Calculated properties

According to DFT-r2SCAN, Mg2Cd4Se5Te (space group P3m1) has a volume per atom of 29.1 Å³/atom.
At the HSEsol level, Sr2IrRhIn4 (space group Amm2) shows a volume per atom of 23.3 Å³/atom.
At the DFT-PBEsol level, tetragonal Ge3Si7 (space group I-4m2) shows a volume per atom of 20.8 Å³/atom.
In experiments on Bi2S3 (Pnma), the volume is 24.91 Å³/atom (diffraction). At the r2SCAN+rVV10 level, Bi2S3 (space group C2/m) shows a volume per atom of 26.2 Å³/atom.
According to r2SCAN+rVV10, orthorhombic HfSn2GeO8 (space group Pmmm) has a volume per atom of 11.5 Å³/atom.
At the GFN1-xTB (tight binding) level, orthorhombic Ga5P3As2 (space group Imm2) shows a volume per atom of 23.0 Å³/atom.
According to DFT-HSE06, TaGa (space group Cmcm) has a volume per atom of 16.2 Å³/atom.
According to DFT-r2SCAN, CsNaMg2AsP (space group Imm2) has a volume per atom of 28.3 Å³/atom.
At the vdW-DF3-opt2 level, orthorhombic VGa (space group Cmcm) shows a volume per atom of 13.9 Å³/atom.
According to MACE-MPA-0 (machine-learned potential), tetragonal Zr2NbC2N (space group I4/mmm) has a volume per atom of 12.3 Å³/atom.
At the DFT-r2SCAN level, orthorhombic Pt5Pb3 (space group Cmmm) shows a volume per atom of 19.0 Å³/atom.
According to DFT-r2SCAN, orthorhombic Gd3Pd2Rh4In3 (space group Imm2) has a volume per atom of 18.7 Å³/atom.
At the DFT-PBEsol level, rhombohedral NaCa2AgBr6 (space group R3) shows a volume per atom of 29.4 Å³/atom.
At the AM05 level, orthorhombic HCdOF (space group Pnma) shows a volume per atom of 12.2 Å³/atom.
At the MACE-MPA-0 (machine-learned potential) level, cubic Gd3ScS (space group Pm-3m) shows a volume per atom of 30.2 Å³/atom.
At the DFT-r2SCAN level, trigonal SrSn2S3 (space group P-3m1) shows a volume per atom of 25.9 Å³/atom.